Computed values

Compound & Symmetry & System & Method & Result & experiment \\
\hline
Ti3Cu4 & I4/mmm & (001) in-plane biaxial strain of -2.4% & PBEsol+SOC & DOS within ~0.2 eV of EF 0.527 states/eV per atom; largest atomic spin magnetic moment 0.308 μB; largest absolute orbital contribution to an atom's magnetic moment 0.003 μB & unstrained Ti3Cu4 (I4/mmm): ordered moment 0.17 μB (single crystal, for Ti, 5 K, single-crystal neutron diffraction) \\
Ga2As2Se3Te3 & P2/m & -1% [010] uniaxial strain & DFT-r2SCAN & DOS within ~0.2 eV of EF 0.365 states/eV per atom; energy difference ΔE with respect to the unstrained lattice 0.695 meV per atom; axial stress under uniaxial loading (tensile positive) -0.653 GPa & - \\
NiPd2Fe & P4/mmm & (001) in-plane biaxial strain of -1% & MVS & DOS within ~0.2 eV of EF 0.590 states/eV per atom; spin polarization ratio near the Fermi energy -58.44 %; largest atomic spin magnetic moment 3.394 μB & - \\
Sc3Sn & Pm-3m & - & SCAN & DOS within ~0.2 eV of EF 2.034 states/eV per atom; average Fermi velocity 1.887 10⁵ m/s & - \\
Ta3W3Mo2 & Immm & uniaxial strain ∥ [001]: +2.4%, transverse dimensions constant & HISS & DOS within ~0.2 eV of EF 0.480 states/eV per atom; energy difference ΔE with respect to the unstrained lattice 12.59 meV per atom; axial stress under uniaxial loading (tensile positive) 9.927 GPa & - \\
Ti3Ag2 & I4/mmm & - & optB86b-vdW & DOS within ~0.2 eV of EF 1.061 states/eV per atom & - \\
PtS & Fm-3m & - & SOGGA & DOS within ~0.2 eV of EF 0.459 states/eV per atom; average Fermi velocity 10.90 10⁵ m/s; structural energy difference relative to the P42/mmc form 376.8 meV per atom & - \\
BaIr2Ga5 & Immm & +4.5% shear strain between [001] and [100] & DFT (LDA) & DOS within ~0.2 eV of EF 0.427 states/eV per atom & - \\
Ag2CuGeSe4 & I-4 & - & GAM & DOS within ~0.2 eV of EF 0.729 states/eV per atom & - \\
BiSb3S3Te3 & Imm2 & pressurized to 6 GPa & TM & DOS within ~0.2 eV of EF 0.472 states/eV per atom & - \\
MnRu2PtNi4 & P4/mmm & with the lattice vectors of MnCo2PtNi4 & DFT-PBEsol & DOS within ~0.2 eV of EF 1.387 states/eV per atom; spin polarization ratio near the Fermi energy 14.13 %; shear modulus (VRH average) 142.7 GPa; Young's modulus (Voigt–Reuss–Hill average) 374.2 GPa; stiffness matrix element C11 470.7 GPa; stiffness matrix element C12 298.7 GPa & - \\
La2Ni4AuSi3 & P-4m2 & - & DFT-r2SCAN & DOS within ~0.2 eV of EF 0.646 states/eV per atom & - \\